Computed values

Calculations on rhombohedral GaS (R3m, no. 160) with r2SCAN with the gap of HSE06, with independent particles yield a highest principal refractive index at 1550 nm of 2.54.

Calculations on hexagonal Ta$_5$Ga$_3$B (P6$_3$/mcm, no. 193) with r2SCAN meta-GGA yield a shear modulus of 141 GPa and a Young's modulus of 345 GPa.

With r2SCAN meta-GGA, we obtain for trigonal TiCrAs$_2$ (P$\bar{3}$m1, no. 164) a bulk modulus of 107 GPa.

Calculations on GaRuO4 (Cmmm) (gap: HSE06, wavelength: 332, period: 134, width: 40, height: 201) with Meep, on r2SCAN yield a wire-grid extinction ratio at 332 nm of 12.1 dB and a wire-grid transmittance at 332 nm of 59 %.

With r2SCAN+D4, we obtain for rhombohedral Ge$_5$Se$_6$ (R$\bar{3}$m, no. 166) a formation energy of -0.19 eV/atom.

Calculations on Sr4Zr3TiO12 (P4/mmm) with G0W0 from r2SCAN, with spin-orbit coupling where it matters, averaged at 300 K, over all directions yield a mean hole mass by G0W0 of 2.78 mₑ.

With AMSET in r2SCAN with spin-orbit coupling, we obtain for tetragonal GeS$_2$ (P4$_2$/nmc, no. 137) (temperature: 300, carriers: holes, doping: 19) a mobility of holes at 300 K by AMSET of 14 cm²/(V s), a Seebeck coefficient with 10¹⁹ holes per cm³ at 300 K by AMSET of 501 μV/K and a peak power factor with holes at 300 K by AMSET of 44.2 μW/(cm K²).

Calculations on orthorhombic GeAsSe (Pnna, no. 52) with strained cells' levels (r2SCAN, without spin-orbit coupling) yield a holes' deformation potential of 1.3 eV.

With HSE06+D3, we obtain for trigonal Bi$_4$In$_2$Se$_9$ (P$\bar{3}$c1, no. 165) a formation energy of -0.40 eV/atom.

With a calculation of effective masses (r2SCAN on HSE06's structure, without spin-orbit coupling), we obtain for triclinic AsTeSe$_2$ (P1, no. 1) a holes' distance to the next band at their edge of 0.35 eV.

Calculations on monoclinic Cu$_2$ZnSiTe$_2$Se$_2$ (C2, no. 5) (temperature: 300) with r2SCAN meta-GGA yield a lattice thermal conductivity in its best direction at 300 K by the Boltzmann equation in r2SCAN of 4.39 W/(m K), a mean lattice thermal conductivity with one isotope of each element at 300 K by the Boltzmann equation in r2SCAN of 3.93 W/(m K), a share of the heat-carrying phonons' scattering that is by four-phonon collisions at 300 K by the Boltzmann equation in r2SCAN of 12.3 %, a free path beyond which half of the heat is carried at 300 K by the Boltzmann equation in r2SCAN of 99.0 nm, a lattice thermal conductivity along a at 300 K by the Boltzmann equation in r2SCAN of 3.30 W/(m K) and a lattice thermal conductivity along b at 300 K by the Boltzmann equation in r2SCAN of 4.01 W/(m K).

Calculations on tetragonal Hf$_3$Ge (P4$_2$/n, no. 86) with r2SCAN, from the optical spectrum yield a plasma energy of the free electrons of 1.79 eV.

Calculations on Sr3CeS7 (Imm2) with phonons at Γ and the response to a field (r2SCAN+rVV10) yield a static permittivity, as AMSET was given it of 13.1 and a polar phonon's effective energy of 31 meV.

With Boltzmann equation in r2SCAN, with Be's mass set to 65.4, we obtain for Zn3BeS4 (I-42m) (temperature: 300, grain: 20, mass of: Be, mass: 65.4) a mean lattice thermal conductivity at 300 K by the Boltzmann equation in r2SCAN, with one element's mass changed of 27.34 W/(m K), a lattice thermal conductivity in its best direction at 300 K by the Boltzmann equation in r2SCAN, with one element's mass changed of 27.99 W/(m K), a lattice thermal conductivity in its worst direction at 300 K by the Boltzmann equation in r2SCAN, with one element's mass changed of 27.01 W/(m K), a ratio of the best direction's lattice thermal conductivity to the worst's at 300 K by the Boltzmann equation in r2SCAN, with one element's mass changed of 1.04, a mean lattice thermal conductivity with one isotope of each element at 300 K by the Boltzmann equation in r2SCAN, with one element's mass changed of 28.91 W/(m K) and a mean width of the phonons, as a share of their frequency, at 300 K by the Boltzmann equation in r2SCAN, with one element's mass changed of 1.59 %.

With r2SCAN+U, we obtain for monoclinic YCr$_2$AsO$_8$ (Cm, no. 8) a formation energy of -2.10 eV/atom.

With r2SCAN meta-GGA, we obtain for L12 MnNi3 (Pm-3m) a density of 8.59 g/cm³, an energy above competing phases of -33 meV/atom, a cohesive energy of 4.48 eV/atom and a states at Fermi level of 0.44 per eV per atom.

With r2SCAN meta-GGA, we obtain for a (111)-oriented cubic ZrFe$_4$Al surface (F$\bar{4}$3m, no. 216) a surface energy of 2.11 J/m2.

With derived from first-order quasi-harmonic phonons in HSE06 (with r2SCAN's k-mesh correction), we obtain for tetragonal MgHgTe$_2$ (I$\bar{4}$2d, no. 122) a thermoelastic relaxation strength at 300 K by HSE06 of 4.09 parts per thousand.

With r2SCAN meta-GGA, we obtain for hexagonal ZrMn$_2$ (P6$_3$/mmc, no. 194) a bulk modulus of 85 GPa. As measured, ZrMn2 (P63/mmc) has a bulk modulus of 150 GPa (powder, high-pressure X-ray diffraction).

With r2SCAN meta-GGA, we obtain for trigonal MgGeTeO$_6$ (P$\bar{3}$1c, no. 163) a volume of 10.8 Å³/atom.

Calculations on monoclinic NaAg$_2$GaF$_6$ (P2$_1$/c, no. 14) with r2SCAN meta-GGA yield a volume of 12.9 Å³/atom.

With r2SCAN, harmonic, we obtain for tetragonal Nb$_2$Sn (I4/mmm, no. 139) a lowest optical phonon at Γ (negative if imaginary) by r2SCAN of 164 cm⁻¹, a highest phonon at Γ without the LO shift by r2SCAN of 219 cm⁻¹, a lowest phonon among the waves that double the cell (negative if imaginary) by r2SCAN of 93 cm⁻¹, a most imaginary phonon (negative, or 0 if there is none) by r2SCAN of 0 cm⁻¹, a top of the phonon spectrum by r2SCAN of 242 cm⁻¹ and a mean phonon frequency by r2SCAN of 165 cm⁻¹.

With r2SCAN, from the Fermi surface, we obtain for hexagonal Ta$_4$GaC$_3$ (P6$_3$/mmc, no. 194) a mean plasma frequency of 4.03 eV.

With r2SCAN meta-GGA, we obtain for tetragonal Y$_3$Ni$_4$B$_4$C$_3$ (I4/mmm, no. 139) a ratio of the second-greatest to the greatest of the three principal plasma energies of 1, a share of sunlight that a flat surface absorbs of 48 %, a transmittance of daylight through a film 200 nm thick of 0.00 %, a plasmonic quality −ε1/ε2 at 555 nm of 0.03, a reflectance at 555 nm of 50 % and a contrast of the reflectance between polarisations at 555 nm of 17 points.